{"formula": "lanthanum titanium oxide (La2Ti2O7)", "sg": "C2/m, monoclinic", "xc": "LDA+U", "calculated minimum direct band gap [eV]": 4.228, "experiment": "La2Ti2O7 (monoclinic perovskite, P21): band gap = 3.8 eV"}
{"formula": "GaAl4AsSb4", "sg": "R3m", "case": "+3% biaxial strain in the (0001) plane", "xc": "HISS", "calculated band-gap energy [eV]": 0.44}
{"formula": "Rb2NbSeBrCl4", "sg": "I4mm", "xc": "DFT-PBEsol", "bulk modulus B0 [GPa]": 13}
{"formula": "rubidium fluoride (RbF2)", "sg": "I4/mmm, tetragonal", "case": "uniaxially strained by +2% along [100]", "xc": "DFT-HSE06", "lowest zone-centre optic mode frequency (negative when imaginary) [1/cm]": -34.02}
{"formula": "BGe2P", "sg": "I-42d, tetragonal", "xc": "r²SCAN+SOC", "remark": "doubtful: it includes the strain energy of another functional's geometry", "formation enthalpy [eV atom⁻¹]": -0.02}
{"formula": "Mg2ZrO4", "sg": "Imma", "xc": "rigid-ion Morse (force field)", "volume per atom [Å3/atom]": 12.0}
{"formula": "Y2VCu3 intermetallic", "sg": "R-3m, rhombohedral", "case": "cell parameters taken from Y2VIr3", "xc": "DFT-r2SCAN", "mean nearest-neighbour distance [Å]": 2.670, "mean distance d_avg of the 12 nearest atoms from the Cu site [Å]": 2.898}
{"formula": "titanium vanadium palladium silicide (TiVPd2Si4)", "sg": "P4/mmm, tetragonal", "xc": "DFT-PBEsol", "electronic density of states near the Fermi level (within about 0.2 eV) [states/eV per atom]": 0.610}
{"formula": "InGa3Te2Se2", "sg": "R3m, rhombohedral", "xc": "r²SCAN+D4", "hole conductivity effective mass (directional harmonic mean) [m_0]": 0.242}
{"formula": "ZnGa2SiAs4", "sg": "I-42m, tetragonal", "xc": "DFT-HSE06", "lattice parameter a [Å]": 5.658, "unit cell dimension c [Å]": 11.15, "calculated density [g/cc]": 4.956, "mean nearest-neighbour distance [Å]": 2.403, "shortest Si nearest-neighbour distance [Å]": 2.367, "maximum distance from Si to its first-shell neighbors [Å]": 2.367}
{"formula": "BaCaH2O2At2", "sg": "Cm, monoclinic", "xc": "DFT-HSE06", "calculated band-gap energy [eV]": 3.59}
{"formula": "BaSrAlNbO6", "sg": "F-43m, cubic", "xc": "DFT-PBEsol", "remark": "doubtful", "electron band mass [m_0]": 0.91}
{"formula": "strontium calcium oxide (SrCaO2)", "sg": "P-4m2, tetragonal", "xc": "PBEsol+D3", "volume per atom [Å3/atom]": 19.0}
{"formula": "BaSrBi2B2S8", "sg": "Cm, monoclinic", "xc": "B3PW91", "calculated band-gap energy [eV]": 3.07}
{"formula": "defect chalcopyrite CdIn2Te4", "case": "external pressure of 1 GPa", "xc": "vdW-DF3-opt2", "volume per atom [Å3/atom]": 34.1, "experiment": "CdIn2Te4 (I-4) at ambient pressure: volume = 34.10 Å³/atom (diffraction)"}
{"formula": "Si7C", "sg": "Pmm2, orthorhombic", "case": "uniaxially strained by +1.2% along [010]", "xc": "SCAN", "volume per atom [Å3/atom]": 17.3}
{"formula": "cadmium mercury zinc telluride (Cd2HgZnTe4)", "sg": "P-4m2, tetragonal", "xc": "DFT-PBEsol", "volume per atom [Å3/atom]": 32.7}
{"formula": "Ga4SiGeS2", "sg": "I-4", "xc": "DFT-r2SCAN", "ω_max(Γ) of the simulation cell [1/cm]": 397.9, "Ga2GeS–Ga2SiS mixing energy (I-42d endmembers as reference) [meV atom⁻¹]": 0.261}
{"formula": "SnGe4Si", "sg": "Imm2, orthorhombic", "xc": "DFT (LDA)", "formation enthalpy [eV atom⁻¹]": 0.06}
{"formula": "Au2Cd3 intermetallic", "sg": "R-3m, rhombohedral", "xc": "DFT-PBEsol", "remark": "without LO-TO splitting", "highest-frequency Γ mode without LO–TO splitting [1/cm]": 151}
{"formula": "Ti2Ni3 intermetallic", "sg": "C2/m, monoclinic", "xc": "r²SCAN+rVV10", "calculated band-gap energy [eV]": 0.00}
{"formula": "aluminum bismuth oxide (AlBiO4)", "sg": "Cmmm, orthorhombic", "xc": "LAK", "volume per atom [Å3/atom]": 11.4}
{"formula": "Pb4GeSn3", "sg": "P2, monoclinic", "xc": "DFT-r2SCAN", "electronic density of states near the Fermi level (within about 0.2 eV) [states/eV per atom]": 0.168}
{"formula": "magnesium lanthanum hafnium oxide (MgLa2HfO6)", "sg": "R3, rhombohedral", "xc": "DFT-r2SCAN", "remark": "doubtful", "electron band mass [m_0]": 2.55}